Formula; Space group; System; Method; Remark; Result; experiment
SnSi5C3Ge3; P3m1; +1% strain along [0001], no Poisson relaxation; GFN1-xTB (tight binding); -; "density of states within about 0.4 eV of the Fermi level 0.107 states/eV per atom; energy relative to the unstrained cell 1.189 meV/atom; uniaxial stress, positive in tension 2.146 GPa"; -
MnFe2Pd4Ni5; Pmm2; +2% biaxial strain in the (001) plane, other dimensions held; PET-OMat-S (machine-learned potential); -; "energy relative to the unstrained cell 10.54 meV/atom; mean in-plane stress, positive in tension 6.363 GPa"; -
β-quartz GeO2; -; P = 4 GPa; rigid-ion Morse (force field); -; volume 17 Å³ per atom; GeO2 (P42/mnm) at ambient pressure: volume 9.22 Å³/atom (diffraction)
CuC5N3H4S; P2_1; -0.5% (001) biaxial strain; PBE+D3(BJ); -; volume 11 Å³ per atom; unstrained CuC5N3H4S (P21): volume 12.08 Å³/atom (293 K, diffraction)
Sn2NiCu2Ag3; Pm; -2.25% biaxial strain parallel to (001), zero out-of-plane strain; GGA-PBE; -; "mean distance to the nearest neighbour 2.726 Å; shortest distance from Cu to its first shell of neighbours 2.670 Å; longest distance from Cu to its first shell of neighbours 3.035 Å"; -
Zr3Hf2CN4; I4mm; -; GGA-PBE; -; "lattice constant a 3.246 Å; lattice constant c 23.04 Å; density 9.562 g/cm³; mean distance to the nearest neighbour 2.277 Å; shortest distance from Zr to its first shell of neighbours 2.294 Å; longest distance from Zr to its first shell of neighbours 2.356 Å"; -
Mg4H7F; Amm2; -; LDA; -; mean electron effective mass 0.44 electron masses; -
AgI; Pm-3m; -; GGA-PBE; -; "density 6.817 g/cm³; mean distance to the nearest neighbour 3.336 Å; lattice constant a 3.853 Å; mean distance from the Ag site to its 8 nearest neighbours 3.336 Å"; AgI (iodargyrite, P63mc): density 5.69 g/cm³ (measured specific gravity)
tetragonal TiBaO3; P4mm; +1% (001) biaxial strain; rigid-ion Morse (force field); doubtful; lowest optical phonon at the zone centre (negative if imaginary) 188.7 cm⁻¹; -
orthorhombic FeS2; -; +2% biaxial strain parallel to (001), zero out-of-plane strain; r²SCAN; -; "energy relative to the unstrained cell 12.40 meV/atom; mean in-plane stress, positive in tension 7.255 GPa"; -
FeCoZnSi; F-43m; at 6 GPa; GGA-PBE; -; volume 12 Å³ per atom; -
BiIr2NbS8; Pmn21; +2% biaxial strain in the (001) plane, other dimensions held; r²SCAN+D3(BJ); doubtful: the gap is so narrow that the bands may be crossed or inverted; computed smallest direct gap 0.353 eV; -
Ta2S5; Pmm2; -; GGA-PBEsol; -; formation energy -0.6 eV per atom; -
β-BiI; -; -; HSE; -; computed band gap 1.2 eV; band gap 0.14 eV (ARPES on cleaved)
LaAsAl2O6; R32; -; r²SCAN; -; "density 5.808 g/cm³; mean distance to the nearest neighbour 1.970 Å; lattice constant a 5.273 Å; lattice constant c 12.96 Å; mean distance from the As site to its 3 nearest neighbours 2.157 Å"; -
AlWN2; P3m1; +3% (0001) biaxial strain; PW91; -; "density of states within about 0.2 eV of the Fermi level 0.737 states/eV per atom; mean Fermi velocity 2.243 10⁵ m/s"; -
CdHgZn2S4; P3m1; -2% biaxial strain in the (0001) plane; Stillinger-Weber (force field); -; "energy relative to the unstrained cell 7.985 meV/atom; mean in-plane stress, positive in tension -2.811 GPa"; -
In4P3N; P-43m; -; SevenNet-l3i5 (machine-learned potential); -; volume 23 Å³ per atom; -
C40 CrSi2; -; +2% uniaxial strain parallel to [0001]; HSE; -; computed band gap 1.4 eV; unstrained CrSi2 (C40 hexagonal, P6222): band gap 0.35 eV (indirect)
Al3Mn6ZrAs3; P-6m2; -; LDA; -; "density of states within about 0.4 eV of the Fermi level 0.802 states/eV per atom; spin polarisation near the Fermi level 20.76 %; largest spin moment on one atom 1.753 μB"; -
rutile CrO2; -; +1.5% uniaxial strain parallel to [001]; GGA-PBEsol; -; "lattice constant a 4.375 Å; lattice constant c 2.933 Å; density 4.969 g/cm³; mean distance to the nearest neighbour 1.880 Å; shortest distance from O to its first shell of neighbours 1.880 Å; longest distance from O to its first shell of neighbours 1.904 Å"; "unstrained CrO2 (P42/mnm): a = 4.41 Å; unstrained CrO2 (tetragonal, P42/mnm): density 4.89 g/cm³ (298 K)"
MgKCsSe2; P-4m2; lattice fixed to that of CsKMgTe2; r²SCAN; -; mean electron effective mass 0.28 electron masses; -
InBN2; Cm; -; GGA-PBEsol; doubtful; static dielectric constant 27; -
Y4Se3; R-3m; -; GGA-PBEsol; -; "density 5.655 g/cm³; mean distance to the nearest neighbour 2.822 Å; lattice constant a 3.932 Å; mean distance from the Y site to its 6 nearest neighbours 3.029 Å"; -
HfSi5N8; R-3m; -; WC; doubtful: it includes the strain energy of another functional's geometry; formation energy -1.1 eV per atom; -
Li2TaNbO6; R3; -; PET-OMAD-S (machine-learned potential); -; volume 10 Å³ per atom; -
Al2YLaO6; I-42m; -; SevenNet-0+D3(BJ) (machine-learned potential); without LO-TO splitting; highest zone-center phonon frequency 758 cm⁻¹; -
HfZrN2; P4/mmm; -; GGA-PBE; -; formation energy -1.8 eV per atom; -
CoFeB2; P2_1/m; +1.5% uniaxial strain parallel to [001]; MACE-MPA-0 (machine-learned potential); -; volume 8 Å³ per atom; -
Co4GeSi3; P2_1; +3.6% uniaxial strain parallel to [010]; r²SCAN; -; "lattice constant a 5.242 Å; lattice constant b 6.214 Å; lattice constant c 5.821 Å; density 6.877 g/cm³; mean distance to the nearest neighbour 2.288 Å; shortest distance from Co to its first shell of neighbours 2.275 Å"; -
MnSrSi; P4/nmm; -; LDA; -; computed band gap 0.0 eV; -
LiF; Fm-3m; -; PBE+D3; without LO-TO splitting; highest zone-center phonon frequency 313 cm⁻¹; highest zone-centre phonon 305.2 cm⁻¹